Computed values

* Ni (space group Fm-3m): PBE elastic tensor component C12 158.1 GPa, elastic tensor component C44 129.5 GPa, maximum local spin moment 0.628 Bohr magnetons [experiment: C12 150 GPa (rounded values), C44 125 GPa (single crystal, 300 K), ordered moment 0.62 μB (for Ni, neutron scattering)]